DFT results

Experiment gives AgBiP2Se6 (R-3) a band gap of 1.4 eV (powder, 295 K, diffuse reflectance). At the G0W0@HSE06 with spin-orbit coupling level, rhombohedral AgBiP2Se6 [R3] (start: HSE06) shows a calculated band gap of 2.21 eV. According to DFT-r2SCAN, trigonal LiSrAlSb2 [P3m1] has a density of 4.31 g/cm³, an energy above competing phases of 41 meV/atom and a cohesive energy of 3.18 eV/atom. At the DFT-r2SCAN level, cubic CsVN2 [Fd-3m] (temperature: 300) shows a lattice thermal conductivity along c at 300 K by the Boltzmann equation in r2SCAN of 8.47 W/(m K). According to DFT-PBEsol, SrCuZn2 [R-3m] has a bulk modulus of 52 GPa. At the linear response in r2SCAN level, TiNb2C3 [C2/m] (spin-orbit: if heavy) shows an electron-phonon coupling λ of 0.67. According to isotropic Eliashberg theory in PBEsol, tetragonal W2Tc5Ge2 [I4/mmm] has a superconducting temperature by isotropic Eliashberg theory of 7.5 K. When AlO2H (phase not stated) is measured, the density is 3.014 g/cm³. According to DFT-r2SCAN, AlO2H [R-3m] has a density of 3.27 g/cm³ and a cohesive energy of 5.37 eV/atom. At the r2SCAN, from the Fermi surface level, AlSi2 [I41/amd] shows a mean plasma frequency of 4.56 eV.